Computed values

Q: What does MACE-MPA-0 (machine-learned potential) give for Au3CsTe2 (P-3m1) (remark: doubtful: it relaxed to a cell whose proportions differ from the given one's by over 8%)?
A: The E_f is -0.42 eV per atom.

Task: estimate the DFT (PBEsol) result for Al5P2As2Sb (Imm2) (under an applied pressure of 6 GPa).
Answer: theoretical energy band gap 0.64 eV

Task: estimate the r²SCAN+D3(BJ) result for ZnHgMg2Te4 (Pmm2) ((100)-plane biaxial strain: +1.6%).
Answer: lowest optical-branch frequency at the BZ center (negative for an imaginary mode) 26.40 1/cm

Task: estimate the PET-OMat-S (machine-learned potential) result for Cd4Ca4Si3Ge (I4mm).
Answer: E_f -0.33 eV per atom

Task: estimate the hybrid DFT (HSE06) result for ScYTe (P4/nmm).
Answer: volume 24.9 A^3/atom

Task: estimate the LDA (VWN) result for Mo2Ti3 (R-3m) ((0001)-plane biaxial strain: +2%).
Answer: theoretical energy band gap 0.00 eV

Q: What does r²SCAN+rVV10 give for PbBr2 (lead bromide) (P3m1)?
A: The D_calc is 5.785 g/cm3, the average nearest-neighbor distance is 3.041 angstrom, the cell parameter a is 4.409 angstrom and the average distance from the Pb site to its 6 nearest neighbors is 3.042 angstrom.
Measurements on PbBr2 (Pnma) find a density of 6.67 g/cm³.

Q: What does DFT (PBEsol) give for Zn5Mn (Cmmm)?
A: The theoretical energy band gap is 0.00 eV.

Task: estimate the DFT (r2SCAN) result for Al3Ru2Ca (P4/mmm).
Answer: E_f -0.54 eV per atom

Q: What does WC give for Zr4Ti2B3C (C2)?
A: The volume is 15.0 A^3/atom.

Task: estimate the r²SCAN+SOC result for half-Heusler IrNbGe (F-43m).
Answer: average electron effective mass 0.25 m0

Q: What does DFT (r2SCAN) give for HfK2H6 (P-62m) ((0001)-plane biaxial strain: +0.5%)?
A: The energy relative to the unstrained structure is 0.184 meV atom⁻¹ and the average in-plane stress (tensile positive) is 0.463 GPa.

Task: estimate the hybrid DFT (HSE06) result for delafossite silver indium oxide (-1% uniaxial strain parallel to [11-20]) (remark: without LO-TO splitting).
Answer: top zone-centre optical mode 618 1/cm
Experiment gives unstrained AgInO2 (3-layer polytype, R-3m) a highest zone-centre phonon of 614 cm⁻¹ (powder, Raman).

Q: What does DFT (r2SCAN) give for Ge2Sn4SiC (Amm2) (uniaxial strain ∥ [100]: +1.6%, transverse dimensions constant)?
A: The lowest optical-branch frequency at the BZ center (negative for an imaginary mode) is 48.84 1/cm.

Q: What does OFR2 give for Ti2SbS (R3m)?
A: The near-Fermi-level density of states (DOS, window half-width ≈ 0.2 eV) is 0.668 states/eV per atom and the Fermi velocity averaged over the Fermi surface is 3.734 10⁵ m/s.

Task: estimate the MACE-MPA-0 (machine-learned potential) result for BiCsS2 (R-3m).
Answer: Voigt–Reuss–Hill shear modulus 18.19 GPa, polycrystalline Young's modulus (Hill) 46.45 GPa, C11 58.78 GPa, C12 18.13 GPa, C13 23.66 GPa and C33 64.89 GPa

Task: estimate the HISS result for Cu2SnS3 (dicopper tin trisulfide) (Imm2) ((001)-plane biaxial strain: +2%).
Answer: volume 20.4 A^3/atom
In the lab, unstrained Cu2SnS3 (Cc) shows a volume of 20.11 Å³/atom (diffraction).

Task: estimate the PET-OMat-S (machine-learned potential) result for Zn3Cd3MgSe7 (R3m) (remark: without LO-TO splitting).
Answer: top zone-centre optical mode 301 1/cm

Q: What does DFT (r2SCAN) give for Ca2N2S (C2/c)?
A: The volume is 17.4 A^3/atom.

Task: estimate the PET-OMat-S+D3(BJ) (machine-learned potential) result for Zn5S2Se3 (R3m).
Answer: E_f -0.73 eV per atom

Task: estimate the hybrid DFT (HSE06) result for Sr2Mg2Zn3AgSi4 (Cm) (remark: doubtful: it includes the strain energy of another functional's geometry).
Answer: mixing energy relative to SrMgAg2Si2 and SrMgZn2Si2 in the P-3m1 structure -1.196 meV atom⁻¹

Q: What does r²SCAN+D3(BJ) give for Mo2W4VTa (P-4m2)?
A: The volume is 15.5 A^3/atom.

Q: What does DFT (r2SCAN) give for LaNbO4 (I41/a) (-0.8% biaxial strain in the (001) plane)?
A: The out-of-plane strain normal to (001) is 0.719 %.

Task: estimate the DFT (PBEsol) result for AuAg3Te2 (R32) (remark: doubtful).
Answer: mean clamped-ion dielectric constant 13.57 and static refractive index n(0) averaged over directions 3.684